DFT results

compound & space group & case & functional & average volume per atom [Å³ per atom] & experimental value \\
\hline
rutile GeO2 & P42/mnm & at 1.5 GPa & r²SCAN+D3(BJ) & 9 & GeO2 (P42/mnm) at ambient pressure: volume 9.20 Å³/atom (diffraction) \\